Calculated properties

crystal  symmetry  method  cell volume per atom [A^3/atom]  expt.
KAs4O6Cl  P6/mmm  DFT-PBEsol  17.8  volume 17.68 Å³/atom (diffraction)